{"formula": "TaHf7N4", "sg": "P3m1", "case": "-1.6% biaxial strain in the (0001) plane", "xc": "DFT-r2SCAN", "strain normal to the (0001) plane [%]": 0.889}
{"formula": "W4AlGeC2", "sg": "P-6m2", "xc": "DFT-r2SCAN", "elastic constant C33 [GPa]": 373.9, "elastic constant C44 [GPa]": 112.8, "Poisson's ratio (Hill average)": 0.315, "longitudinal speed of sound in a polycrystal [km/s]": 5.134, "transverse speed of sound in a polycrystal [km/s]": 2.668, "elastic Debye temperature [K]": 375.4}
{"formula": "ZrSc4S", "sg": "C2/c", "case": "at a pressure of 1 GPa", "xc": "DFT-r2SCAN", "longest distance from S to its first shell of neighbours [Å]": 2.536, "change in volume [%]": -1.406}
{"formula": "V2HfSiC4", "sg": "P3m1", "xc": "DFT (LDA)", "density of states within about 0.2 eV of the Fermi level [states/eV per atom]": 0.666}
{"formula": "SnCa3F2", "sg": "Cmcm", "xc": "SG4", "hole mass (harmonic mean over directions) [m_e]": 1.542}
{"formula": "Zn3STe2", "sg": "C222", "case": "-2.25% equibiaxial strain in (001)", "xc": "MACE-MPA-0 (machine-learned potential)", "energy relative to the unstrained cell [meV/atom]": 5.512, "mean in-plane stress, positive in tension [GPa]": -1.702}
{"formula": "C2H6O2S", "sg": "Cmcm", "xc": "r²SCAN+D3(BJ)", "mean electron effective mass [m_e]": 0.69}
{"formula": "TaGeNi12Ga2", "sg": "I4/mmm", "case": "-1.5% equibiaxial strain in (001)", "xc": "DFT-PBEsol", "calculated band gap [eV]": 0.00}
{"formula": "AlCu4Mg3", "sg": "I4/mmm", "xc": "PET-OMat-S (machine-learned potential)", "formation energy [eV/atom]": -0.15}
{"formula": "ScI3", "sg": "P63/m", "case": "started as P63", "xc": "DFT (LDA)", "volume [Å³/atom]": 37.0}
{"formula": "Sb2Si3S9", "sg": "P63/m", "xc": "r²SCAN+D3(BJ)", "hole mass (harmonic mean over directions) [m_e]": 2.637}
{"formula": "SnGe5SeTe5", "sg": "Cm", "xc": "PET-OMat-S (machine-learned potential)", "lowest optical phonon at the zone centre (negative if imaginary) [cm⁻¹]": 44.35}
{"formula": "CoCaGe", "sg": "P4/nmm", "case": "at a pressure of 6 GPa", "xc": "DFT-r2SCAN", "change in volume [%]": -7.273}
{"formula": "Zn3Cr3O8", "sg": "R-3m", "case": "uud spin arrangement", "xc": "MS1", "net magnetic moment [μB/atom]": 0.18}
{"formula": "indium monoselenide", "case": "two-dimensional crystal, uniaxial strain of -0.8% parallel to the shortest primitive vector", "xc": "DFT-r2SCAN", "ionization energy [eV]": 6.23}
{"formula": "C14H12N2O4", "sg": "P-1", "case": "at a pressure of 6 GPa", "xc": "DFT (LDA)", "calculated smallest direct gap [eV]": 2.251}
{"formula": "CoPt2Cu", "sg": "P4/mmm", "xc": "BEEF-vdW", "elastic constant C12 [GPa]": 89.21, "elastic constant C13 [GPa]": 148.5, "elastic constant C33 [GPa]": 232.7, "elastic constant C44 [GPa]": 102.0, "largest spin moment on one atom [μB]": 2.010, "Poisson's ratio (Hill average)": 0.307}
{"formula": "La4Zn2Mg", "sg": "R-3m", "case": "on the lattice of La4Zn2Al", "xc": "DFT-PBEsol", "density of states within about 0.2 eV of the Fermi level [states/eV per atom]": 1.157}
{"formula": "ZnMgAsH", "sg": "R-3m", "xc": "MACE-MPA-0 (machine-learned potential)", "shear modulus (Hill average) [GPa]": 19.02, "Young's modulus (Hill average) [GPa]": 51.24, "elastic constant C11 [GPa]": 88.49, "elastic constant C12 [GPa]": 55.51, "elastic constant C13 [GPa]": 33.55, "elastic constant C33 [GPa]": 83.61}
{"formula": "VAu2", "sg": "Cmcm", "case": "+3.6% biaxial strain in the (010) plane", "xc": "DFT-HSE06", "calculated band gap [eV]": 0.00}
{"formula": "Pt2Nb3TaSi4", "sg": "Cm", "case": "at the lattice parameters of TaNb3Ni2Si4", "xc": "DFT-HSE06", "density of states within about 0.2 eV of the Fermi level [states/eV per atom]": 0.232}
{"formula": "beta-lead(II) oxide", "observed": "refractive index 2.61 (mineral optics)", "xc": "HSE06+BSE", "refractive index at 589 nm with excitons": 2.826}
{"formula": "SnMo4V", "sg": "Cmmm", "case": "at a pressure of 1.5 GPa", "xc": "DFT-r2SCAN", "lattice constant a [Å]": 4.419, "lattice constant b [Å]": 13.20, "lattice constant c [Å]": 3.270, "density [g/cm³]": 9.638, "mean distance to the nearest neighbour [Å]": 2.713, "shortest distance from Mo to its first shell of neighbours [Å]": 2.693}
{"formula": "Mn4MgS3Se2", "sg": "R3m", "case": "at the lattice parameters of MgCd4S3Se2", "xc": "PBEsol+DMFT", "calculated band gap [eV]": 2.29}
{"formula": "C3H5NS2", "sg": "P-1", "observed": "volume 11.34 Å³/atom (120 K, diffraction)", "xc": "r²SCAN+D3(BJ)", "volume [Å³/atom]": 10.9}
{"formula": "Sn2SiC", "sg": "R3m", "xc": "DFT-HSE06", "calculated band gap [eV]": 0.00}
{"formula": "NbTaLa2O8", "sg": "C2", "case": "+1.6% equibiaxial strain in (100)", "xc": "DFT-r2SCAN", "energy relative to the unstrained cell [meV/atom]": 2.757, "mean in-plane stress, positive in tension [GPa]": 1.928}
{"formula": "PbFBr", "case": "two-dimensional crystal, at the lattice parameters of PbFI", "xc": "DFT-PBEsol", "hole mass (harmonic mean over directions) [m_e]": 0.938}
{"formula": "ZnNa2SiTe4", "sg": "I-4", "case": "at a pressure of 2 GPa", "xc": "DFT-HSE06", "remark": "doubtful: it relaxed to a cell whose proportions differ from the given one's by over 8%", "calculated band gap [eV]": 2.12}
{"formula": "C6H16O4P2", "sg": "P-1", "xc": "r²SCAN+D3(BJ)", "mean electron effective mass [m_e]": 1.08}
{"formula": "Pb2Sn2SeTe3", "sg": "P3m1", "case": "at the lattice parameters of Sn2Hg2SeTe3", "xc": "DFT-HSE06", "calculated band gap [eV]": 0.00}
{"formula": "Al4PbBaSe4Te4", "sg": "C222", "xc": "AM05", "remark": "doubtful: it includes the strain energy of another functional's geometry", "formation energy [eV/atom]": -0.80}